DFT results

When Ge3Sn2S3Se2 (R3m) (at 2 GPa) is calculated with PET-OMAD-S (machine-learned potential), the volume is 21.2 Å^3/atom. When Zn2MgS3 (P3m1) is calculated with r2SCAN, the volume is 20.5 Å^3/atom. We ran HSE12s on IrTiTa2 (Fm-3m) and found that its volume is 16.0 Å^3/atom. When BiSbSSe2 (Cm) is calculated with SevenNet-0+D3(BJ) (machine-learned potential), the volume is 26.4 Å^3/atom. When WTi2C2Si (P63mc) is calculated with PET-OMAD-S (machine-learned potential), the volume is 11.7 Å^3/atom. We ran SOGGA on LaIrZn (P-6m2) (+2.4% uniaxial strain along [1-100]) and found that its volume is 21.0 Å^3/atom. When ScS (Fm-3m) is measured, the volume is 17.23 Å³/atom (diffraction). When ScS (P63/mmc) is calculated with PBEsol, the volume is 17.4 Å^3/atom. When Ru5Ag2 (I4/mmm) is calculated with MACE-MPA-0 (machine-learned potential), the volume is 15.1 Å^3/atom. When ScAgSe2 (R3m) is calculated with PET-OMAD-S (machine-learned potential), the volume is 22.9 Å^3/atom. When YSe2 (P4/nmm) is calculated with HSE06, the volume is 22.6 Å^3/atom. As measured, Hg3Te2Cl2 (I213) has a volume of 29.01 Å³/atom (diffraction). We ran PBE0-1/3+SOC on Hg3Te2Cl2 (I213) and found that its volume is 30.7 Å^3/atom. We ran r²SCAN+D3(BJ)-ATM on BiIn2SbS6 (Pmn21) and found that its volume is 23.9 Å^3/atom. We ran PET-OMat-S (machine-learned potential) on Tl2KBr3 (Immm) and found that its volume is 38.5 Å^3/atom. When V6WSn (Pm-3) is calculated with PET-OMat-S (machine-learned potential), the volume is 14.7 Å^3/atom. We ran PBEsol on Pt4Nb7Ta (I4mm) and found that its volume is 16.8 Å^3/atom. We ran AM05 on PbSnSeS (Pmm2) (+1% biaxial strain in the (100) plane) and found that its volume is 26.8 Å^3/atom. We ran HSE06 on Ti3TaC4 (Cmmm) and found that its volume is 10.2 Å^3/atom. We ran SevenNet-l3i5 (machine-learned potential) on CaEu4Ba (P4/mmm) and found that its volume is 46.9 Å^3/atom. We ran PET-MAD-S 1.6 (machine-learned potential) on Ca5TeSe4 (Immm) (at 1.5 GPa) and found that its volume is 26.7 Å^3/atom. Experimentally, unstrained HgTe (F-43m) has a volume of 33.50 Å³/atom (diffraction). When cubic mercury(II) telluride (F-43m) (uniaxial strain ε = -1% along [111]) is calculated with PET-OMAD-S+D3(BJ) (machine-learned potential), the volume is 33.3 Å^3/atom. When MgYAg2 (P4/mmm) is calculated with HSE06, the volume is 21.6 Å^3/atom. We ran r²SCAN+SOC on PdPt4La (P-6m2) and found that its volume is 18.5 Å^3/atom. When BiGa2SbSe8 (Cmmm) is calculated with r2SCAN, the volume is 26.5 Å^3/atom. We ran SCAN+rVV10 on Mn2ScSi2 (I4/mmm) and found that its volume is 14.5 Å^3/atom. When Al3Ga2PtSc3 (P-62m) is calculated with AM05, the volume is 17.3 Å^3/atom. When B2NP (Pmn21) is calculated with r2SCAN, the volume is 8.7 Å^3/atom. We ran LDA on TaCaO3 (P4/mbm) and found that its volume is 11.8 Å^3/atom. We ran GAM on Ga3InPAs3 (R3m) (uniaxial strain ε = +3% along [1-100]) and found that its volume is 25.7 Å^3/atom. We ran PET-OMat-S (machine-learned potential) on GeP2 (Pa-3) and found that its volume is 18.4 Å^3/atom. We ran PET-OMat-S (machine-learned potential) on AgMgSrSi2 (I-4m2) and found that its volume is 21.3 Å^3/atom. When AlIn2ScN4 (R-3m) is calculated with LDA, the volume is 10.9 Å^3/atom. When Hf3Sr2O8 (C2/m) (at 3 GPa) is calculated with r2SCAN, the volume is 14.8 Å^3/atom.